We ran SevenNet-l3i5 (machine-learned potential) on tetragonal BiInO<sub>2</sub>S in I4mm, #107 (remark: without LO-TO splitting) and found that its highest phonon wavenumber at q = 0 (without LO–TO splitting) is 504 cm⁻¹. When tetragonal BaO<sub>6</sub>SrZr<sub>2</sub> in P4/mmm, #123 (under biaxial strain of +3.6% in the (001) plane, other dimensions fixed) is calculated with DFT-PBEsol (remark: doubtful), the strain energy E<sub>s</sub> is 41.38 meV atom⁻¹. When L12 Pd3Au in Pm-3m (+2% biaxial strain in the (110) plane) is calculated with PET-OMAD-S (machine-learned potential), the mean atomic volume is 15.4 Å^3/atom. We ran TPSS on hexagonal Se<sub>3</sub>SrZr in P6<sub>3</sub>/mmc, #194 (remark: doubtful) and found that its D(E) averaged from about 0.2 eV below to about 0.2 eV above E<sub>F</sub> is 0.180 states/eV per atom. When GaInAl2N4 in P4/mmm (at 8 GPa) is calculated with HSE06@PBE, the theoretical lowest direct band-gap energy E<sub>dir</sub> is 3.872 eV. When orthorhombic O<sub>5</sub>TaV in Cmmm, #65 (under 4.5 GPa pressure) is calculated with DFT (r2SCAN), the mean atomic volume is 16.6 Å^3/atom. Experiment gives O5TaV (Pnma) at ambient pressure a volume of 16.19 Å³/atom (diffraction). When tetragonal Li<sub>6</sub>O<sub>4</sub>Zn in P4<sub>2</sub>/nmc, #137 (+1% equibiaxial strain in (001)) is calculated with DFT-PBE, the lowest Γ-point phonon frequency excluding acoustic modes (imaginary reported as negative) is 132.7 cm⁻¹. When rhombohedral Ga<sub>3</sub>InO<sub>6</sub> in R3, #146 is calculated with PBE0, the theoretical band-gap energy is 4.22 eV. In experiments on (In0.25Ga0.75)2O3 (alloy), the band gap is 4.55 eV (film). We ran DFT-PBEsol on monoclinic Co<sub>2</sub>Ge<sub>2</sub>Pd<sub>4</sub>Si in Pm, #6 and found that its D(E) averaged from about 0.2 eV below to about 0.2 eV above E<sub>F</sub> is 0.610 states/eV per atom, its spin polarisation near the Fermi level is -44.96 % and its maximum site-projected spin moment is 1.093 μB. We ran DFT (r2SCAN) on orthorhombic Ge<sub>2</sub>O<sub>8</sub>SiSn in Imm2, #44 (under 8 GPa pressure) and found that its length of lattice vector a is 6.166 Å, its b lattice parameter is 6.276 Å, its cell parameter along the c axis is 5.800 Å, its mass density is 6.215 g/cm³, its mean NN distance is 1.826 Å and its d<sub>min</sub>(Si–first shell) is 1.771 Å. We ran DFT-PBE on rhombohedral FeMgO<sub>3</sub> in R-3, #148 and found that its total magnetic moment per atom is 0.40 μB/atom. When trigonal Cd<sub>6</sub>S<sub>3</sub>Se<sub>2</sub>Te in P31m, #157 is calculated with DFT-PBE, the compression modulus is 47 GPa. We ran HSEsol on orthorhombic Nb<sub>3</sub>O<sub>8</sub>V in Cmmm, #65 and found that its theoretical band-gap energy is 0.00 eV. When monoclinic Al<sub>3</sub>As<sub>4</sub>In in P2/m, #10 (under 5 GPa pressure) is calculated with DFT (r2SCAN), the maximum distance from As to its first-shell neighbors is 2.769 Å and the (V − V<sub>0</sub>)/V<sub>0</sub> is -5.127 %. We ran GW (G0W0 from PBE) on tetragonal Ba<sub>2</sub>O<sub>6</sub>PbZr in P4/mmm, #123 (uniaxial [001] strain of +3%) and found that its theoretical band-gap energy is 0.53 eV. We ran DFT-PBE on cubic MoRuTaW in F-43m, #216 (+2% equibiaxial strain in (001)) and found that its mean atomic volume is 16.3 Å^3/atom.